Simulation summary

- HgF in I4/mmm: vdW-DF-cx a-axis lattice constant 3.685 angstrom, lattice parameter c 10.939 angstrom; vs lab value: a = 3.66, c = 10.9 Å (calomel type (D3_1))
- CdI2-type VCl2 in P-3m1: r2SCAN+U+rVV10 spin moment per V atom 2.47 Bohr magnetons
- tetragonal TlInSe2 in I4/mcm: r2SCAN+rVV10, corrected for spin-orbit coupling E_f -0.63 eV atom⁻¹
- BiMnO3 in C2/c: r2SCAN+U (remark: the highest polar mode's) transverse optical phonon frequency at the Γ point 588 cm⁻¹
- tetragonal CdSiP2 in I-42d, No. 122: r2SCAN, harmonic highest Γ-point phonon frequency including LO-TO splitting 503 cm⁻¹
- pyrochlore Y2Ti2O7: SCAN cell volume per atom 11.7 A^3/atom; vs lab value: volume 11.70 Å³/atom (293 K, diffraction)
- rhombohedral Zn2In2S5 in R3m, No. 160: HSE06 hybrid DFT E_f -0.73 eV atom⁻¹
- Li2ZnSnSe4 in Pc: optB86b-vdW cell volume per atom 24.9 A^3/atom; vs lab value: volume 24.45 Å³/atom (296 K, diffraction)
- Cr2GeC MAX phase in P63/mmc: rVV10 E_f 0.01 eV atom⁻¹
- α-Li2IrO3: MS2 (remark: the same as without the splitting, since it is a metal in MS2) highest Γ-point phonon frequency including LO-TO splitting 627 cm⁻¹
- orthorhombic PbVO2(SeO3)F in Pbca, No. 61: HSE06+D3 computed band gap 4.09 eV; vs lab value: PbVO2(SeO3)F (orthorhombic): band gap 2.69 eV
- B27 FeB: r2SCAN+D3 spin moment per Fe atom 2.15 Bohr magnetons; vs lab value: ordered moment 1.1 μB (for Fe, 4 K, magnetisation)
- monoclinic K2Si2O5 in Cc, No. 9: revPBE (remark: it relaxed far from the starting structure) computed band gap 4.38 eV
- rhombohedral perovskite PrAlO3: r2SCAN+D4 a-axis lattice constant 5.341 angstrom, lattice parameter c 12.967 angstrom; vs lab value: a = 5.334, c = 12.97 Å
- Cs-I: optB88-vdW a-axis lattice constant 5.901 angstrom; vs lab value: a = 6.045 Å (bcc, probably low temperature)
- chalcopyrite MnGeP2: vdW-DF3-opt2 cell volume per atom 19.8 A^3/atom
- BaHgSe2 in Pmc21: r2SCAN+D3 cell volume per atom 31.1 A^3/atom; vs lab value: volume 30.76 Å³/atom (153 K, diffraction)
- MnP-type NiSi in Pnma: B3LYP K_0 157 GPa; vs lab value: bulk modulus 165 GPa (powder, 300 K, synchrotron X-ray diffraction in a diamond anvil cell)
- rhombohedral NaInSe2 in R-3m, No. 166: BLYP cell volume per atom 26.4 A^3/atom; vs lab value: volume 23.79 Å³/atom (diffraction)
- L12 TaRh3: SCAN net spin moment 0.00 μB/atom
- spinel MnFe2O4: BLYP net spin moment 0.71 μB/atom; vs lab value: saturation moment per atom 0.714 μB (spinel, 0 K)
- orthorhombic RbSb in P2_12_12_1, No. 19, r2SCAN+rVV10 optimized structure: LC-ωPBE computed band gap 5.25 eV; vs lab value: band gap 0.88 eV
- cubic Ag7AsS6 in P2_13, No. 198: r2SCAN0 E_f -0.23 eV atom⁻¹; vs lab value: formation enthalpy -201.9 kJ/mol (powder, 298 K, EMF with solid electrolyte)
- orthorhombic Fe4O5 in Cmcm, No. 63: PBE0 spin moment per Fe atom 3.90 Bohr magnetons, spin moment per O atom 0.19 Bohr magnetons
- cubic AlSb, r2SCAN+rVV10 optimized structure: GGA-PBEsol (remark: on the structure from r²SCAN+rVV10) electronic part of the relative permittivity (ε_el) 11.9; vs lab value: electronic permittivity 10.24 (zincblende, from refractive index)
- orthorhombic LaNi12B6 in Cmc2_1, No. 36: vdW-DF-cx cell volume per atom 10.1 A^3/atom; vs lab value: volume 10.37 Å³/atom (diffraction)
- alpha-BiB3O6 in C2, No. 5: PBE0 a-axis lattice constant 6.911 angstrom, cell parameter along the b axis 5.385 angstrom, lattice parameter c 6.595 angstrom, lattice parameter β 105.39 °; vs lab value: a = 7.116, b = 4.993, c = 6.508 Å (monoclinic, crystal structure from earlier work, on the paper's own axes)
- orthorhombic CaZn2 in Imma, No. 74: OFR2 a-axis lattice constant 4.475 angstrom, cell parameter along the b axis 7.243 angstrom, lattice parameter c 7.403 angstrom; vs lab value: a = 4.591, b = 7.337, c = 7.667 Å (on the paper's own axes)
- cubic Fe3Al in Fm-3m, No. 225: PBE+D3 a-axis lattice constant 5.683 angstrom; vs lab value: a = 5.78 Å (DO3, given for 25-35 at.% Al)
- ceria (CeO2) in Fm-3m, No. 225, r2SCAN+rVV10 optimized structure: r2SCAN meta-GGA electronic part of the relative permittivity (ε_el) 6.90; vs lab value: electronic permittivity 5.31 (fluorite)
- orthorhombic Ba2BiFeS5 in Pnma, No. 62: r2SCAN0 a-axis lattice constant 12.230 angstrom, cell parameter along the b axis 8.928 angstrom, lattice parameter c 9.007 angstrom; vs lab value: a = 12.096, b = 8.893, c = 8.824 Å (orthorhombic Pnma, powder, 300 K, synchrotron XRPD Rietveld, on the paper's own axes)
- tetragonal SrMoO4: vdW-DF3-opt2 compressional wave velocity v_p 5.04 km s⁻¹, shear sound velocity 2.73 km s⁻¹, T_Debye 370 K; vs lab value: longitudinal speed of sound 5.079 km/s (Hill average from single-crystal elastic constants, ultrasonic pulse), transverse speed of sound 2.712 km/s (Hill average from single-crystal elastic constants, ultrasonic pulse), Debye temperature 373 K (calorimetric, relaxation calorimetry)